According to r²SCAN, BaZrPd2Sb2 (space group P-3m1) (-1.5% biaxial strain in the (0001) plane) has a mean atomic volume of 24.6 A^3/atom.
According to rVV10, V2MoTe6 (space group C2/m) has a mean atomic volume of 26.2 A^3/atom.
At the r²SCAN level, trirutile copper(II) tantalate shows a mean atomic volume of 11.4 A^3/atom.
At the r2SCAN-L level, NbWSi2C4 (space group P3m1) shows a mean atomic volume of 11.9 A^3/atom.
According to MACE-MPA-0 (machine-learned potential), cadmium lanthanum manganese oxide (CdLa2MnO6) (space group R3) (R3 site ordering, fraction of unlike pairs = 57%) has a mean atomic volume of 13.9 A^3/atom.
At the GGA-PBEsol level, Li2PbSnS2Se2 (space group P2) shows a mean atomic volume of 23.1 A^3/atom.
According to r²SCAN, Ga2AlB2N5 (space group R3m) (under 6 GPa pressure) has a mean atomic volume of 8.8 A^3/atom.
At the GGA-PBEsol level, ordered Si0.5Ge0.375Sn0.125 (space group Amm2) (under 4 GPa pressure) shows a mean atomic volume of 21.7 A^3/atom.
According to rev-vdW-DF2, Hf4ZrSe8Te2 (space group P3m1) (under 6 GPa pressure) has a mean atomic volume of 22.8 A^3/atom.
According to HSE, Fe2P-type Pt2Ge has a mean atomic volume of 15.3 A^3/atom.
At the r²SCAN level, CdSn2Te3 (space group I4/mmm) shows a mean atomic volume of 30.8 A^3/atom.
According to r²SCAN, orthorhombic BaSi2 (space group Pnma) (at 2 GPa) has a mean atomic volume of 28.0 A^3/atom. Measurements on BaSi2 (Pnma) at ambient pressure find a volume of 29.03 Å³/atom (diffraction).
At the HSE level, Ag2HgSiS3Te (space group Cm) (-2% biaxial strain in the (010) plane) shows a mean atomic volume of 24.2 A^3/atom.
At the GGA-PBEsol level, copper manganese oxide (CuMnO2) (space group P-1) (uniaxial strain ∥ [100]: +2%) shows a mean atomic volume of 11.3 A^3/atom. Experiment gives unstrained CuMnO2 (C2/m) a volume of 11.38 Å³/atom (diffraction).
According to r2SCAN+rVV10, titanium tantalum tin sulfide (TiTaSnS6) (space group Cm) has a mean atomic volume of 20.9 A^3/atom.
According to GGA-PBEsol, La2AsBi (space group Imma) has a mean atomic volume of 31.8 A^3/atom.